Relaxed structures from a DFT study of Ce on Dy's site in Dy2O3 (Ia-3)

They can include metastable forms and reference structures, such as a clean host or a free molecule. Learned potentials proposed many of the starting structures, and made any amorphous part.

A periodic cell (CeDy63O96, charge +1), relaxed in r2SCAN:
160
Lattice="-10.5989 -10.5989 0 -10.5989 0 -10.5989 0 -10.5989 -10.5989" pbc="T T T"
O -12.081 -11.954 -20.158
O -14.853 -14.401 -19.829
O -17.278 -16.947 -19.708
Dy -13.594 -15.898 -18.544
Dy -12.929 -10.597 -18.516
Dy -15.902 -13.25 -18.207
Dy -10.589 -7.936 -18.191
O -17.275 -14.854 -17.398
O -14.528 -11.643 -17.394
O -9.23 -9.561 -17.407
O -16.946 -19.709 -17.277
O -14.854 -17.398 -17.275
O -11.651 -12.098 -17.281
O -12.099 -9.226 -16.959
O -19.709 -17.278 -16.946
O -14.408 -14.527 -16.943
Dy -13.251 -18.207 -15.902
Dy -15.903 -15.902 -15.903
Dy -18.545 -13.594 -15.898
Dy -13.252 -12.913 -15.895
Dy -10.6 -10.603 -15.896
Dy -7.949 -8.294 -15.896
O -14.401 -19.829 -14.852
O -17.398 -17.274 -14.854
O -12.098 -14.528 -14.854
O -9.105 -11.97 -14.857
O -14.402 -9.225 -14.856
O -11.643 -17.394 -14.528
O -16.943 -14.407 -14.527
O -14.854 -12.097 -14.528
O -9.557 -9.104 -14.532
O -11.646 -6.794 -14.528
O -14.527 -16.943 -14.408
O -19.829 -14.853 -14.401
O -9.225 -14.857 -14.401
O -11.972 -11.645 -14.406
O -6.67 -9.552 -14.404
Dy -15.897 -18.544 -13.594
Dy -10.598 -13.249 -13.59
Dy -18.207 -15.902 -13.251
Dy -12.914 -15.894 -13.251
Dy -3.006 -10.609 -13.262
Dy -13.59 -10.598 -13.25
Dy -8.29 -10.599 -13.248
Dy -12.904 -5.301 -13.249
Dy -10.598 -18.516 -12.929
Dy -15.894 -13.251 -12.913
Dy -5.302 -13.249 -12.903
Dy -10.599 -7.949 -12.907
O -11.954 -20.158 -12.08
O -9.226 -16.959 -12.099
O -14.528 -14.854 -12.097
O -17.281 -11.651 -12.099
O -6.665 -11.64 -12.093
O -11.973 -9.551 -12.095
O -9.227 -6.341 -12.093
O -11.646 -14.406 -11.972
O -20.158 -12.081 -11.954
O -9.552 -12.095 -11.972
O -14.857 -9.105 -11.97
O -4.239 -9.099 -11.972
O -6.341 -6.796 -11.973
O -11.637 -3.791 -11.968
O -12.098 -17.281 -11.651
O -17.394 -14.528 -11.643
O -6.794 -14.528 -11.645
O -14.406 -11.972 -11.646
O -3.791 -11.968 -11.637
O -9.102 -9.225 -11.646
O -12.093 -6.665 -11.641
Dy -7.936 -18.191 -10.589
Dy -10.603 -15.895 -10.6
Dy -13.249 -13.59 -10.597
Dy -18.516 -12.929 -10.598
Dy -7.949 -12.907 -10.599
Dy -15.896 -10.6 -10.603
Dy -10.599 -10.598 -10.598
Dy -5.302 -10.598 -10.594
Dy -13.249 -8.29 -10.598
Dy -2.682 -8.268 -10.6
Dy -7.948 -7.607 -10.6
Dy -10.594 -5.302 -10.598
Dy -5.299 -5.299 -10.599
Dy -13.262 -3.007 -10.608
O -9.104 -14.532 -9.557
O -12.095 -11.972 -9.551
O -17.407 -9.23 -9.561
O -6.791 -9.225 -9.552
O -14.404 -6.67 -9.552
O -3.803 -6.67 -9.555
O -9.099 -3.916 -9.546
O -9.561 -17.407 -9.23
O -14.857 -14.401 -9.225
O -16.959 -12.099 -9.226
O -6.341 -12.093 -9.227
O -11.646 -9.102 -9.225
O -1.04 -9.118 -9.244
O -9.552 -6.791 -9.225
O -11.97 -14.857 -9.105
O -9.225 -11.646 -9.102
O -14.532 -9.557 -9.104
O -3.917 -9.546 -9.099
O -6.669 -6.344 -9.1
O -11.972 -4.239 -9.099
O -9.244 -1.04 -9.117
Dy -10.598 -13.248 -8.29
Dy -15.896 -7.949 -8.294
Dy -5.303 -7.946 -8.284
Dy -10.6 -2.682 -8.269
Dy -8.294 -15.896 -7.949
Dy -18.191 -10.589 -7.936
Dy -12.907 -10.599 -7.949
Dy -7.607 -10.6 -7.948
Dy -8.284 -5.303 -7.946
Dy -2.99 -5.296 -7.947
Dy -10.6 -7.948 -7.607
Dy -5.3 -2.653 -7.604
O -14.528 -11.646 -6.794
O -9.226 -9.552 -6.791
O -11.973 -6.34 -6.796
O -1.369 -6.345 -6.797
O -6.671 -4.255 -6.79
O -9.552 -14.404 -6.67
O -11.64 -12.093 -6.665
O -6.344 -9.1 -6.669
O -4.255 -6.79 -6.671
O -9.554 -3.803 -6.67
O -6.796 -11.972 -6.341
O -12.093 -9.227 -6.341
O -9.101 -6.669 -6.343
O -3.8 -3.923 -6.343
O -6.796 -1.369 -6.345
Dy -13.249 -12.904 -5.302
Dy -10.598 -10.594 -5.302
Dy -5.3 -10.598 -5.299
Dy -7.947 -8.284 -5.303
Dy -2.653 -7.604 -5.3
Dy -10.599 -5.298 -5.299
Dy -5.295 -5.295 -5.295
Dy 0 -5.3 -5.299
Dy -7.947 -2.99 -5.295
Dy -5.299 0 -5.299
O -6.79 -6.671 -4.254
O -1.489 -3.92 -4.251
O -9.099 -11.972 -4.239
O -9.546 -9.099 -3.916
O -6.343 -3.8 -3.923
O -4.251 -1.49 -3.92
O -11.968 -11.637 -3.791
O -6.67 -9.554 -3.803
O -3.923 -6.343 -3.8
Dy -10.609 -13.262 -3.007
Dy -5.295 -7.947 -2.99
Dy -8.269 -10.601 -2.682
Dy -7.604 -5.3 -2.653
O -3.921 -4.252 -1.489
O -6.345 -6.796 -1.368
O -9.118 -9.244 -1.039
Dy -5.3 -5.299 0.001
Ce 0 -0.001 0

A periodic cell (CeDy63O96, charge -1, atomic moments summing to 1.5 μB), relaxed in r2SCAN:
160
Lattice="-10.5989 -10.5989 0 -10.5989 0 -10.5989 0 -10.5989 -10.5989" pbc="T T T"
O -12.174 -12.016 -19.995
O -14.849 -14.393 -19.835
O -17.27 -16.942 -19.704
Dy -13.59 -15.886 -18.567
Dy -12.943 -10.581 -18.514
Dy -15.896 -13.254 -18.214
Dy -10.608 -7.951 -18.21
O -17.273 -14.856 -17.394
O -14.54 -11.649 -17.377
O -9.23 -9.558 -17.399
O -16.942 -19.704 -17.27
O -14.856 -17.394 -17.273
O -11.639 -12.101 -17.225
O -19.704 -17.27 -16.942
O -14.401 -14.527 -16.944
O -12.087 -9.221 -16.915
Dy -13.254 -18.214 -15.896
Dy -15.899 -15.899 -15.899
Dy -18.567 -13.59 -15.886
Dy -13.251 -12.908 -15.89
Dy -10.599 -10.6 -15.894
Dy -7.949 -8.292 -15.901
Dy -10.597 -5.285 -15.883
O -17.394 -17.273 -14.856
O -12.093 -14.52 -14.853
O -9.099 -11.974 -14.851
O -14.4 -9.226 -14.856
O -14.393 -19.835 -14.849
O -11.649 -17.377 -14.54
O -16.943 -14.4 -14.527
O -14.853 -12.093 -14.521
O -9.55 -9.101 -14.527
O -11.641 -6.797 -14.526
O -14.527 -16.943 -14.401
O -9.227 -14.856 -14.4
O -19.835 -14.849 -14.393
O -11.971 -11.641 -14.389
O -6.673 -9.557 -14.404
Dy -15.886 -18.566 -13.591
Dy -10.598 -13.248 -13.591
Dy -18.214 -15.896 -13.254
Dy -12.908 -15.889 -13.251
Dy -2.947 -10.664 -13.191
Dy -13.591 -10.598 -13.248
Dy -8.294 -10.6 -13.25
Dy -12.899 -5.307 -13.245
Dy -10.582 -18.514 -12.943
Dy -15.89 -13.251 -12.908
Dy -5.307 -13.245 -12.898
Dy -10.598 -7.954 -12.908
O -12.016 -19.995 -12.173
O -9.221 -16.915 -12.087
O -14.52 -14.853 -12.094
O -17.226 -11.639 -12.101
O -6.702 -11.645 -12.094
O -11.971 -9.562 -12.096
O -9.218 -6.364 -12.099
O -11.642 -14.389 -11.971
O -19.995 -12.173 -12.017
O -9.562 -12.096 -11.97
O -14.851 -9.099 -11.975
O -4.275 -9.117 -11.963
O -6.336 -6.8 -11.974
O -11.606 -3.901 -11.983
O -12.101 -17.226 -11.64
O -17.377 -14.54 -11.649
O -6.798 -14.526 -11.641
O -14.389 -11.97 -11.642
O -3.901 -11.983 -11.606
O -9.104 -9.232 -11.644
O -12.094 -6.701 -11.646
Dy -13.191 -2.947 -10.664
Dy -7.952 -18.21 -10.608
Dy -10.601 -15.894 -10.599
Dy -5.285 -15.882 -10.597
Dy -13.248 -13.591 -10.598
Dy -18.514 -12.943 -10.582
Dy -7.954 -12.907 -10.597
Dy -15.894 -10.599 -10.601
Dy -10.601 -10.6 -10.6
Dy -5.321 -10.595 -10.594
Dy -13.25 -8.294 -10.6
Dy -2.675 -8.256 -10.613
Dy -7.945 -7.612 -10.603
Dy -10.594 -5.321 -10.595
Dy -5.299 -5.303 -10.603
O -12.096 -11.97 -9.562
O -17.399 -9.23 -9.558
O -14.404 -6.673 -9.558
O -9.101 -14.527 -9.549
O -6.819 -9.222 -9.539
O -3.815 -6.66 -9.548
O -9.094 -3.961 -9.549
O -9.558 -17.399 -9.23
O -14.856 -14.4 -9.227
O -16.915 -12.086 -9.221
O -6.364 -12.099 -9.218
O -11.644 -9.103 -9.232
O -1.138 -9.059 -9.202
O -9.539 -6.819 -9.222
O -11.975 -14.851 -9.099
O -9.232 -11.644 -9.104
O -14.527 -9.549 -9.101
O -3.961 -9.549 -9.094
O -6.671 -6.341 -9.107
O -11.963 -4.275 -9.118
O -9.202 -1.138 -9.06
Dy -10.6 -13.25 -8.294
Dy -15.901 -7.949 -8.293
Dy -5.309 -7.948 -8.286
Dy -10.613 -2.675 -8.256
Dy -18.211 -10.608 -7.952
Dy -12.908 -10.597 -7.954
Dy -8.292 -15.901 -7.949
Dy -7.612 -10.603 -7.945
Dy -8.286 -5.308 -7.949
Dy -2.993 -5.3 -7.946
Dy -10.603 -7.945 -7.612
Dy -5.297 -2.648 -7.602
O -14.526 -11.641 -6.798
O -9.222 -9.539 -6.819
O -11.974 -6.335 -6.801
O -1.373 -6.339 -6.792
O -6.67 -4.258 -6.795
O -9.557 -14.403 -6.673
O -11.646 -12.093 -6.701
O -6.341 -9.107 -6.671
O -4.258 -6.795 -6.67
O -9.548 -3.815 -6.66
O -12.099 -9.218 -6.364
O -3.806 -3.929 -6.35
O -6.8 -11.974 -6.336
O -9.107 -6.671 -6.341
O -6.792 -1.373 -6.34
Dy -13.245 -12.898 -5.308
Dy -15.883 -10.597 -5.285
Dy -10.595 -10.594 -5.321
Dy -5.303 -10.603 -5.299
Dy -7.949 -8.286 -5.308
Dy -2.648 -7.602 -5.297
Dy -10.603 -5.298 -5.303
Dy -5.295 -5.295 -5.295
Dy -7.947 -2.993 -5.3
O -9.117 -11.963 -4.276
O -6.795 -6.669 -4.258
O -1.509 -3.921 -4.253
O -9.549 -9.094 -3.961
O -11.983 -11.606 -3.901
O -6.35 -3.805 -3.93
O -4.253 -1.509 -3.921
O -6.66 -9.547 -3.815
O -3.93 -6.35 -3.806
Dy -5.3 -7.946 -2.993
Dy -10.664 -13.191 -2.948
Dy -8.256 -10.613 -2.675
Dy -7.602 -5.297 -2.648
O -3.921 -4.253 -1.51
O -6.34 -6.791 -1.373
O -9.059 -9.202 -1.138
Ce -0.07 -0.069 -0.069

A periodic cell (CeDy63O96, atomic moments summing to 0.9 μB), relaxed in r2SCAN:
160
Lattice="-10.5989 -10.5989 0 -10.5989 0 -10.5989 0 -10.5989 -10.5989" pbc="T T T"
O -12.146 -12.001 -20.082
O -14.858 -14.409 -19.822
O -17.27 -16.943 -19.702
Dy -13.595 -15.905 -18.546
Dy -12.934 -10.589 -18.52
Dy -15.899 -13.251 -18.204
Dy -10.606 -7.941 -18.194
O -17.271 -14.857 -17.398
O -14.534 -11.647 -17.384
O -9.23 -9.558 -17.403
O -16.942 -19.703 -17.269
O -14.857 -17.398 -17.271
O -11.646 -12.097 -17.251
O -19.702 -17.27 -16.942
O -14.402 -14.528 -16.941
O -12.095 -9.224 -16.923
Dy -13.252 -18.205 -15.899
Dy -15.899 -15.899 -15.899
Dy -18.547 -13.595 -15.905
Dy -13.249 -12.909 -15.89
Dy -10.598 -10.6 -15.895
Dy -7.952 -8.293 -15.9
Dy -10.598 -5.3 -15.897
O -14.409 -19.822 -14.858
O -17.398 -17.271 -14.857
O -12.091 -14.524 -14.853
O -9.1 -11.972 -14.854
O -14.403 -9.225 -14.852
O -11.647 -17.384 -14.534
O -16.941 -14.402 -14.528
O -14.852 -12.092 -14.523
O -9.553 -9.102 -14.527
O -11.643 -6.793 -14.523
O -14.528 -16.941 -14.402
O -19.822 -14.858 -14.408
O -9.224 -14.853 -14.402
O -11.969 -11.643 -14.395
O -6.674 -9.555 -14.405
Dy -15.905 -18.547 -13.595
Dy -10.596 -13.248 -13.588
Dy -18.204 -15.899 -13.251
Dy -3.002 -10.592 -13.256
Dy -12.909 -15.89 -13.249
Dy -13.588 -10.597 -13.248
Dy -8.291 -10.599 -13.249
Dy -12.905 -5.297 -13.245
Dy -10.589 -18.521 -12.934
Dy -15.89 -13.25 -12.909
Dy -5.297 -13.246 -12.904
Dy -10.599 -7.949 -12.907
O -12.001 -20.083 -12.145
O -9.224 -16.924 -12.095
O -14.524 -14.853 -12.091
O -17.252 -11.647 -12.097
O -6.671 -11.644 -12.096
O -11.97 -9.552 -12.093
O -9.226 -6.344 -12.098
O -11.643 -14.395 -11.969
O -20.083 -12.146 -12.001
O -9.552 -12.094 -11.97
O -14.854 -9.1 -11.972
O -4.274 -9.103 -11.973
O -6.344 -6.795 -11.972
O -11.64 -3.794 -11.968
O -12.097 -17.252 -11.647
O -17.384 -14.534 -11.646
O -6.792 -14.523 -11.642
O -14.395 -11.969 -11.643
O -3.794 -11.968 -11.64
O -9.104 -9.227 -11.645
O -12.096 -6.671 -11.644
Dy -7.941 -18.195 -10.606
Dy -10.6 -15.896 -10.599
Dy -13.248 -13.589 -10.596
Dy -18.521 -12.934 -10.589
Dy -7.949 -12.907 -10.598
Dy -15.895 -10.599 -10.6
Dy -10.598 -10.599 -10.598
Dy -5.302 -10.599 -10.597
Dy -13.249 -8.291 -10.599
Dy -2.677 -8.263 -10.608
Dy -7.95 -7.609 -10.601
Dy -10.597 -5.302 -10.599
Dy -5.299 -5.3 -10.598
Dy -13.256 -3.003 -10.591
Ce -10.598 0 -10.597
O -9.102 -14.527 -9.553
O -12.094 -11.971 -9.552
O -17.403 -9.23 -9.558
O -6.802 -9.229 -9.554
O -14.405 -6.675 -9.554
O -3.813 -6.664 -9.55
O -9.101 -3.946 -9.551
O -9.557 -17.404 -9.23
O -14.853 -14.403 -9.224
O -16.923 -12.095 -9.224
O -6.344 -12.098 -9.226
O -11.646 -9.104 -9.227
O -1.115 -9.051 -9.196
O -9.554 -6.803 -9.229
O -11.972 -14.854 -9.1
O -9.227 -11.646 -9.103
O -14.527 -9.554 -9.102
O -3.946 -9.551 -9.101
O -6.674 -6.345 -9.105
O -11.973 -4.274 -9.103
O -9.196 -1.116 -9.052
Dy -10.599 -13.249 -8.29
Dy -15.901 -7.952 -8.293
Dy -5.308 -7.948 -8.288
Dy -10.609 -2.677 -8.263
Dy -8.293 -15.901 -7.952
Dy -18.194 -10.606 -7.941
Dy -12.907 -10.599 -7.948
Dy -7.609 -10.601 -7.949
Dy -8.289 -5.308 -7.948
Dy -2.993 -5.299 -7.945
Dy -10.601 -7.95 -7.609
Dy -5.292 -2.651 -7.602
O -14.523 -11.643 -6.792
O -9.229 -9.554 -6.802
O -11.973 -6.344 -6.795
O -1.375 -6.339 -6.788
O -6.669 -4.256 -6.796
O -9.555 -14.406 -6.674
O -11.644 -12.096 -6.671
O -6.344 -9.106 -6.673
O -4.256 -6.796 -6.669
O -9.551 -3.814 -6.663
O -6.795 -11.973 -6.344
O -12.098 -9.226 -6.344
O -9.106 -6.674 -6.344
O -3.799 -3.927 -6.34
O -6.788 -1.375 -6.339
Dy -13.246 -12.905 -5.297
Dy -10.599 -10.597 -5.302
Dy -5.299 -10.599 -5.298
Dy -7.948 -8.289 -5.307
Dy -2.651 -7.603 -5.292
Dy -10.598 -5.3 -5.298
Dy -5.298 -5.298 -5.298
Dy -7.946 -2.993 -5.299
Dy -5.299 0 -5.298
O -9.103 -11.973 -4.274
O -6.796 -6.669 -4.256
O -1.495 -3.928 -4.255
O -9.551 -9.101 -3.946
O -6.34 -3.799 -3.926
O -4.255 -1.496 -3.928
O -11.968 -11.64 -3.794
O -6.664 -9.55 -3.813
O -3.927 -6.34 -3.799
Dy -10.591 -13.257 -3.003
Dy -5.298 -7.946 -2.993
Dy -8.263 -10.609 -2.677
Dy -7.602 -5.292 -2.65
O -3.928 -4.255 -1.495
O -6.339 -6.789 -1.375
O -9.052 -9.197 -1.115
Dy -5.299 -5.3 0.001

A periodic cell (CeDy31O48, charge +1), relaxed in HSE06:
80
Lattice="0 0 -10.5989 0 10.5989 0 10.5989 0 0" pbc="T T T"
Dy 2.66 3.003 -10.59
O 3.797 1.369 -9.563
O 6.798 3.931 -9.556
O 1.499 6.677 -9.552
O 9.128 9.255 -9.583
O 9.579 1.469 -9.258
O 1.036 3.797 -9.232
O 6.34 6.802 -9.232
O 4.239 9.097 -9.229
O 6.676 1.049 -9.101
O 3.922 4.253 -9.107
O 9.225 6.357 -9.101
O 1.342 9.579 -9.132
Dy 5.296 2.654 -8.29
Dy 10.597 7.923 -8.277
Dy 3.002 0.011 -7.94
Dy 8.273 -0.001 -7.926
Dy 2.31 5.297 -7.947
Dy 7.602 5.305 -7.946
Dy 0.01 2.661 -7.598
Dy 5.293 7.943 -7.606
O 1.368 1.038 -6.803
O 9.228 4.257 -6.805
O 3.924 6.342 -6.8
O 6.666 9.554 -6.802
O 4.252 1.494 -6.678
O 6.341 3.801 -6.676
O 1.044 6.8 -6.67
O 9.549 9.099 -6.679
O 9.096 1.372 -6.361
O 1.493 3.923 -6.348
O 6.795 6.673 -6.344
O 3.795 9.229 -6.345
Dy 5.298 -0.001 -5.301
Dy 10.597 0 -5.302
Dy 2.653 2.311 -5.304
Dy 7.942 2.994 -5.307
Dy 5.298 5.299 -5.302
Dy 10.597 5.3 -5.302
Dy 2.654 7.603 -5.296
Dy 7.944 8.287 -5.301
O 6.801 1.369 -4.26
O 3.8 3.925 -4.259
O 9.103 6.675 -4.256
O 1.5 9.226 -4.244
O 1.048 1.5 -3.924
O 9.553 3.799 -3.934
O 4.256 6.797 -3.928
O 6.344 9.104 -3.926
O 3.93 1.045 -3.801
O 6.672 4.257 -3.805
O 1.368 6.341 -3.799
O 9.228 9.56 -3.8
Dy 5.305 2.655 -2.998
Dy 10.587 7.937 -3.006
Dy 2.323 -0.001 -2.678
Dy 2.994 5.294 -2.658
Dy 8.287 5.3 -2.656
Dy 7.595 10.588 -2.664
Dy 10.597 2.675 -2.327
Dy 5.299 7.945 -2.313
O 9.254 1.019 -1.472
O 1.371 4.24 -1.504
O 6.674 6.345 -1.497
O 3.921 9.55 -1.502
O 6.356 1.501 -1.374
O 4.256 3.796 -1.372
O 9.559 6.801 -1.372
O 1.018 9.129 -1.346
O 9.098 3.921 -1.051
O 1.468 1.343 -1.021
O 3.798 6.667 -1.047
O 6.801 9.229 -1.041
Ce -0.001 0 -0.002
Dy 5.298 -0.001 -0.002
Dy 7.922 2.324 -0.003
Dy -0.001 5.299 -0.003
Dy 5.299 5.299 -0.003
Dy 7.937 7.595 -0.013
Dy 2.674 8.274 -0.003

A periodic cell (CeDy31O48, net moment 1 μB), relaxed in HSE06:
80
Lattice="0 0 -10.5989 0 10.5989 0 10.5989 0 0" pbc="T T T"
Dy 7.941 7.6 -10.591
Dy 2.672 8.266 -10.591
O 3.784 1.366 -9.56
O 6.787 3.932 -9.555
O 1.5 6.654 -9.554
O 9.055 9.204 -9.494
O 9.489 1.542 -9.207
O 1.04 3.785 -9.235
O 6.337 6.792 -9.225
O 4.272 9.096 -9.227
O 6.653 1.047 -9.1
O 3.925 4.254 -9.107
O 9.223 6.325 -9.1
O 1.394 9.49 -9.058
Dy 5.289 2.647 -8.294
Dy 10.587 7.925 -8.269
Dy 2.307 5.289 -7.954
Dy 8.265 0.01 -7.928
Dy 7.6 5.295 -7.948
Dy 2.998 10.589 -7.945
Dy 10.588 2.656 -7.602
Dy 5.303 7.945 -7.604
O 1.365 1.041 -6.816
O 9.221 4.26 -6.795
O 3.928 6.337 -6.805
O 6.665 9.553 -6.79
O 4.254 1.494 -6.675
O 6.336 3.796 -6.672
O 1.045 6.788 -6.669
O 9.55 9.097 -6.656
O 9.095 1.374 -6.328
O 1.493 3.926 -6.347
O 6.801 6.669 -6.34
O 3.805 9.222 -6.341
Dy 5.298 -0.001 -5.302
Dy 10.597 0 -5.302
Dy 2.647 2.307 -5.312
Dy 7.944 2.997 -5.298
Dy 5.298 5.299 -5.302
Dy 10.597 5.299 -5.302
Dy 2.652 7.601 -5.306
Dy 7.95 8.291 -5.293
O 6.791 1.376 -4.263
O 3.795 3.929 -4.264
O 9.103 6.673 -4.257
O 1.501 9.224 -4.276
O 1.046 1.501 -3.947
O 9.552 3.811 -3.936
O 4.261 6.802 -3.932
O 6.343 9.104 -3.929
O 3.932 1.046 -3.813
O 6.668 4.261 -3.799
O 1.375 6.338 -3.809
O 9.231 9.557 -3.788
Dy 5.295 2.653 -3
Dy 0.009 7.942 -3.001
Dy 7.599 0.01 -2.659
Dy 2.996 5.304 -2.656
Dy 8.29 5.308 -2.65
Dy 2.331 10.588 -2.676
Dy 0.009 2.673 -2.335
Dy 5.307 7.951 -2.31
O 9.203 1.107 -1.545
O 1.373 4.273 -1.505
O 6.671 6.344 -1.497
O 3.944 9.551 -1.504
O 6.324 1.501 -1.377
O 4.259 3.806 -1.379
O 9.556 6.813 -1.369
O 1.106 9.056 -1.397
O 1.542 1.395 -1.111
O 9.096 3.945 -1.05
O 3.81 6.666 -1.048
O 6.812 9.232 -1.044
Dy 5.298 -0.001 -0.002
Ce 10.598 0 -0.002
Dy 7.924 2.332 -0.013
Dy 2.655 2.999 -0.012
Dy -0.001 5.299 -0.003
Dy 5.298 5.299 -0.003

A periodic cell (CeDy31O48, charge -1, net moment 2 μB), relaxed in HSE06:
80
Lattice="0 0 -10.5989 0 10.5989 0 10.5989 0 0" pbc="T T T"
Dy 5.277 0.007 -10.593
Dy 0.007 5.279 -10.594
Dy 2.672 8.261 -10.585
O 6.789 3.939 -9.551
O 3.773 1.374 -9.539
O 1.51 6.642 -9.544
O 9.035 9.192 -9.424
O 9.48 1.53 -9.221
O 1.061 3.774 -9.227
O 6.347 6.813 -9.241
O 4.257 9.105 -9.213
O 6.642 1.057 -9.09
O 3.932 4.262 -9.109
O 9.235 6.328 -9.115
O 1.38 9.481 -9.071
Dy 5.287 2.654 -8.287
Dy 10.586 7.926 -8.264
Dy 7.607 5.318 -7.966
Dy 8.261 0.016 -7.928
Dy 2.313 5.288 -7.947
Dy 2.981 10.588 -7.947
Dy 10.587 2.654 -7.62
Dy 5.305 7.948 -7.612
O 1.373 1.062 -6.827
O 9.224 4.269 -6.802
O 3.928 6.341 -6.799
O 6.658 9.556 -6.787
O 4.262 1.492 -6.668
O 6.34 3.802 -6.672
O 1.049 6.79 -6.662
O 9.561 9.1 -6.663
O 9.104 1.388 -6.343
O 1.491 3.932 -6.339
O 6.796 6.669 -6.349
O 3.798 9.225 -6.332
Dy 0.006 0.008 -5.323
Dy 2.653 2.314 -5.313
Dy 7.947 2.989 -5.295
Dy 5.302 5.303 -5.298
Dy 10.596 5.319 -5.288
Dy 2.634 7.608 -5.283
Dy 7.951 8.301 -5.304
Dy 5.312 10.597 -5.282
O 6.812 1.36 -4.253
O 3.801 3.929 -4.26
O 9.084 6.683 -4.256
O 1.485 9.236 -4.273
O 1.056 1.511 -3.958
O 9.555 3.814 -3.942
O 4.251 6.797 -3.932
O 6.344 9.085 -3.918
O 9.215 9.605 -3.897
O 3.938 1.05 -3.811
O 6.668 4.252 -3.804
O 1.359 6.348 -3.788
Dy 5.317 2.635 -2.993
Dy 10.526 8.013 -2.952
Dy 2.988 5.306 -2.653
Dy 2.336 10.587 -2.675
Dy 8.3 5.296 -2.649
Dy 7.649 10.527 -2.588
Dy 0.015 2.674 -2.34
Dy 5.295 7.952 -2.3
O 9.191 1.177 -1.565
O 1.387 4.258 -1.496
O 6.682 6.345 -1.516
O 3.937 9.562 -1.502
O 6.327 1.486 -1.365
O 4.269 3.799 -1.376
O 9.604 6.704 -1.385
O 1.176 9.036 -1.409
O 1.529 1.381 -1.12
O 9.099 3.938 -1.039
O 3.813 6.659 -1.045
O 6.703 9.216 -0.996
Dy 8.012 7.65 -0.074
Ce 10.526 10.527 -0.074
Dy 7.925 2.337 -0.014
Dy 2.653 2.981 -0.013
Dy 5.318 5.313 -0.004

A periodic cell (CeDy31O48, charge +1), relaxed in DD-RSH-CAM:
80
Lattice="0 0 -10.5989 0 10.5989 0 10.5989 0 0" pbc="T T T"
Dy 2.658 3.001 -10.588
O 3.801 1.371 -9.561
O 6.797 3.929 -9.554
O 9.136 9.258 -9.59
O 1.496 6.68 -9.55
O 9.586 1.461 -9.261
O 1.038 3.802 -9.23
O 6.344 6.8 -9.232
O 4.235 9.1 -9.228
O 6.679 1.051 -9.104
O 3.922 4.251 -9.11
O 9.225 6.361 -9.103
O 1.34 9.587 -9.139
Dy 5.297 2.654 -8.288
Dy 10.598 7.925 -8.278
Dy 3 0.013 -7.942
Dy 2.312 5.298 -7.947
Dy 7.604 5.306 -7.946
Dy 8.274 10.597 -7.929
Dy 0.012 2.659 -7.6
Dy 5.293 7.943 -7.609
O 1.37 1.04 -6.799
O 9.228 4.253 -6.803
O 3.923 6.345 -6.797
O 6.668 9.552 -6.801
O 4.251 1.492 -6.678
O 6.344 3.804 -6.677
O 1.046 6.798 -6.672
O 9.547 9.101 -6.682
O 9.099 1.373 -6.365
O 1.491 3.923 -6.35
O 6.792 6.674 -6.347
O 3.797 9.229 -6.348
Dy 5.298 -0.001 -5.301
Dy 10.597 0 -5.301
Dy 2.653 2.313 -5.303
Dy 7.942 2.992 -5.307
Dy 5.298 5.299 -5.302
Dy 10.597 5.3 -5.302
Dy 2.654 7.605 -5.295
Dy 7.944 8.286 -5.302
O 6.799 1.369 -4.256
O 3.803 3.924 -4.256
O 9.105 6.675 -4.254
O 1.497 9.226 -4.24
O 1.05 1.497 -3.921
O 9.551 3.8 -3.932
O 4.253 6.793 -3.927
O 6.346 9.106 -3.926
O 3.928 1.047 -3.803
O 6.673 4.254 -3.808
O 1.368 6.345 -3.801
O 9.226 9.558 -3.804
Dy 5.305 2.655 -2.995
Dy 10.585 7.938 -3.004
Dy 2.322 0 -2.675
Dy 2.992 5.293 -2.658
Dy 8.285 5.299 -2.657
Dy 7.597 10.586 -2.662
Dy 10.596 2.673 -2.326
Dy 5.298 7.944 -2.315
O 9.257 1.011 -1.464
O 1.372 4.236 -1.501
O 6.675 6.347 -1.495
O 3.918 9.548 -1.5
O 6.36 1.498 -1.375
O 4.252 3.798 -1.372
O 9.557 6.797 -1.374
O 1.01 9.137 -1.344
O 9.1 3.918 -1.053
O 1.46 1.341 -1.014
O 3.799 6.669 -1.049
O 6.796 9.227 -1.043
Ce -0.001 0 -0.002
Dy 5.298 -0.001 -0.002
Dy 7.925 2.323 -0.002
Dy -0.001 5.299 -0.003
Dy 5.299 5.299 -0.003
Dy 7.938 7.597 -0.015
Dy 2.672 8.275 -0.004
